Calculations on Li2MoO6Te (P2_1/c) with rev-vdW-DF2 yield a theoretical least direct gap of 3.00 eV.
With revPBE, we obtain for chalcopyrite GaCuSe2 a longitudinal speed of sound of 4.20 km/s, a transverse speed of sound of 2.31 km/s and a Debye temperature of 266 K. In experiments on it, the Debye temperature is 275 K (chalcopyrite).
With CAM-B3LYP, we obtain for HgYCsSe3 (Cmcm) (after r2SCAN+rVV10 structural relaxation) a theoretical band gap of 4.87 eV. When it is measured, the band gap is 2.54 eV (single crystal, (001) face, single-crystal optical absorption).
Calculations on ZnB12O14(OH)10 (P21/c) with LAK yield a volume of 8.9 Å³ per atom. Measurements on it find a volume of 8.94 Å³/atom (296 K, diffraction).
Calculations on rutile (TiO2) with GGA-PBEsol yield an isotropic shear modulus of 112 GPa, an isotropic Young's modulus of 288 GPa, an isotropic Poisson's ratio of 0.289, an elastic constant C11 of 278 GPa, an elastic constant C12 of 195 GPa and an elastic constant C13 of 162 GPa. When it is measured, the shear modulus is 115 GPa (rutile, isotropic average), the Young's modulus is 290 GPa (rutile), the Poisson's ratio is 0.29 (rutile, isotropic polycrystalline average), the C11 is 271.4 GPa (rutile, single crystal, 298 K, adiabatic), the C12 is 176 GPa (rutile, single crystal, 293 K) and the C13 is 149.57 GPa (rutile, single crystal, 298 K).
Calculations on CsTa3O12Se2 (P-3m1) (r²SCAN-relaxed geometry) with LC-ωPBE yield a theoretical band gap of 9.66 eV.
With B3LYP, we obtain for PtLa (Cmcm) a volume of 26.7 Å³ per atom.
Calculations on In6S7 (P2_1/m) with PBE0 yield a theoretical least direct gap of 1.55 eV. As measured, it has a band gap of 0.75 eV (intrinsic dark conductivity).
Calculations on hexagonal TiB2 with optB88-vdW yield an isotropic shear modulus of 249 GPa, an isotropic Young's modulus of 562 GPa, an isotropic Poisson's ratio of 0.127, an elastic constant C11 of 638 GPa, an elastic constant C12 of 69.9 GPa and an elastic constant C13 of 106 GPa. In experiments on TiB2 (P6/mmm), the shear modulus is 263 GPa (isotropic average), the Young's modulus is 530 GPa (powder, reinforcement particulate), the Poisson's ratio is 0.11 (298 K), the C11 is 660 GPa (single crystal, dynamic resonance), the C12 is 56.5 GPa (single crystal, 300 K, rectangular parallelepiped resonance) and the C13 is 93 GPa (single crystal, dynamic resonance).
Calculations on Ga5Ba4LiSe12 (P-42_1c) (after r2SCAN+rVV10 structural relaxation) with PBE0 yield a theoretical band gap of 3.60 eV.
Calculations on Bi5Ti3Cs (P6/mmm) (after r2SCAN+rVV10 structural relaxation) with RPA (remark: Reuss's bound; only a stand-in for this quantity) yield a bulk modulus of 24 GPa.
With LDA, we obtain for delta-NaAsSe2 a theoretical least direct gap of 0.93 eV. Experiment gives NaAsSe2 (Pc) a band gap of 1.75 eV (powder, optical absorption edge).
Calculations on β-pyrochlore Os2CsO6 with PBE+D3 yield a net moment of 0.00 μB per atom.
Calculations on Ca4GdO10B3 (Cm) with PBE+D3 yield an electronic permittivity of 3.26.
With optB88-vdW, we obtain for marcasite-type FeSe2 (Pnnm) an energy of formation of -0.39 eV per atom. Experimentally, it has a formation enthalpy of -109 kJ/mol (give or take 0.052, at 298 K).
With GGA-PBEsol, we obtain for rocksalt KBr (after r2SCAN+rVV10 structural relaxation) (remark: on the structure from r²SCAN+rVV10, of the electrons alone, at long wavelengths) a refractive index of 1.62 and a birefringence of 0.000. Experimentally, it has a refractive index of 1.56 (at 632 nm).